Compound	Symmetry	System	Theory	Result	experimental value
tetragonal La$_3$CeO$_4$Cl$_4$	#99	-	r2SCAN+D3	cell volume per atom 19 Å³/atom	-
cubic CsLiSe	#198	-	r²SCAN	calculated E$_{gap}$ 3.1 eV	-
Cs2V4O9	I-42d	bands: r2scan	constrained RPA (on r2SCAN's bands without spin)	Hubbard parameter U of the frontier d bands in the constrained random-phase approximation 3.2 eV; U_cRPA/W for the frontier d states 3.24	-
monoclinic Fe$_6$BC	#11	-	r²SCAN	ΔH$_f$ 0.0 eV per atom	-
orthorhombic Mo$_4$BP$_3$	#63	-	r²SCAN	ΔH$_f$ -0.6 eV per atom	-
orthorhombic cobalt chloride	#58	-	HSE	calculated E$_{gap}$ 3.8 eV	CoCl2 (R-3m): optical gap 3.35 eV (single crystal, charge-transfer absorption edge)
monoclinic lead scandium niobate	#8	-	r2SCAN+rVV10	total magnetic moment per atom 0.0 μ_B/atom	-
RbB5C	I4/mmm	-	r²SCAN	cell volume per atom 10 Å³/atom	-
orthorhombic Rb$_3$LaSb$_2$	#72	-	r2SCAN+rVV10	crystal density 3.67 g/cm^3; energy above the convex hull of competing phases 73 meV atom⁻¹; cohesion energy 2.83 eV per atom	-
hexagonal Hf$_5$Ir$_3$C	#193	-	r²SCAN	crystal density 16.09 g/cm^3; energy above the convex hull of competing phases 81 meV atom⁻¹; cohesion energy 7.65 eV per atom; electronic DOS g(E$_F$) 0.89 per eV per atom	-
orthorhombic hafnium tetrafluoride	#63	-	r²SCAN	crystal density 7.57 g/cm^3; cohesion energy 6.01 eV per atom	HfF4 (C2/c): density 7.1 g/cm³, cohesive energy 5.97 eV per atom (heats of formation)
rhombohedral LaLu(BO$_3$)$_2$	#148	-	r²SCAN	crystal density 5.71 g/cm^3; cohesion energy 7.08 eV per atom	-
orthorhombic KMnFeSe$_2$	#31	-	r²SCAN	cell volume per atom 23 Å³/atom	-
tetragonal yttrium oxychloride	#129	-	r2SCAN+rVV10	G 42 GPa; Young's modulus (Y) 108 GPa	-
trigonal bismuth sulfide	#164	-	an optimally tuned hybrid (PBE-based, with a spin-orbit correction)	calculated lowest direct band gap minus fundamental band gap from the optimally tuned hybrid 0.01 eV	-
monoclinic chloryl fluoride	#14	-	r2SCAN+rVV10	total magnetic moment per atom 0.0 μ_B/atom	-